First-principles data

[r²SCAN+rVV10+SOC] Ga4Al3P4As3 [R3m]: computed band gap = 1.48 eV
[r²SCAN] AlB2-type chromium diboride, +0.75% equibiaxial strain in (11-20) (remark: without LO-TO splitting): top optical phonon = 885 cm-1
[GGA-PBEsol] PbBiO2F [P2_1/m, No. 11], +0.75% [001] uniaxial strain: lowest optical phonon at the zone centre (negative if imaginary) = 57.29 cm⁻¹, mean electronic relative permittivity = 5.068, long-wavelength refractive index (mean over directions) = 2.251
[HSE] B2NP [P-4m2, No. 115], -1% equibiaxial strain in (001): computed band gap = 1.45 eV
[MS0] K3PS3 [R3m, No. 160]: computed smallest direct gap = 3.570 eV
[HSE] Sn2PbTe3 [P6_322, No. 182]: volume = 33.6 Å³/atom
[rev-vdW-DF2] rock-salt indium monoselenide, +3% [001] uniaxial strain, lateral dimensions fixed (remark: without LO-TO splitting): top optical phonon = 98 cm-1; vs experimental value: unstrained InSe (gamma (layered), R3m): highest zone-centre phonon 227 cm⁻¹ (Raman)
[r²SCAN+rVV10] ZnCdGe2P3As [P1, No. 1]: computed band gap = 1.16 eV
[r²SCAN+rVV10] vulcanite copper monotelluride [Pmmn, No. 59], +4.5% equibiaxial strain in (001): volume = 23.5 Å³/atom; vs experimental value: unstrained CuTe (Pmmn): volume 21.37 Å³/atom (diffraction)
[DFT-LDA] TaTi3Si4 [Pmm2, No. 25]: density of states within about 0.2 eV of the Fermi level = 0.490 states/eV per atom
[HSE06+BSE] ScAl3N4 [Pm, No. 6], biaxially strained by +3% in the (100) plane, cell otherwise fixed: refractive index at 589 nm with excitons = 2.436
[PBEsol+D3(BJ)] Cd3STe2 [Cmc2_1, No. 36], at the lattice parameters of Hg3STe2: computed band gap = 0.65 eV
[GGA-PBEsol] Co3NiRu4 [Im-3m, No. 229]: lowest optical phonon at the zone centre (negative if imaginary) = -187.9 cm⁻¹
[HSE] SiSO [I2_12_12_1, No. 24]: computed band gap = 4.74 eV
[GGA-PBEsol] TlSe-type KInS2: volume = 24.7 Å³/atom; vs experimental value: KInS2 (C2/c): volume 27.91 Å³/atom (diffraction)
[HSE] α-ThSi2-type lanthanum disilicide (remark: without LO-TO splitting): top optical phonon = 452 cm-1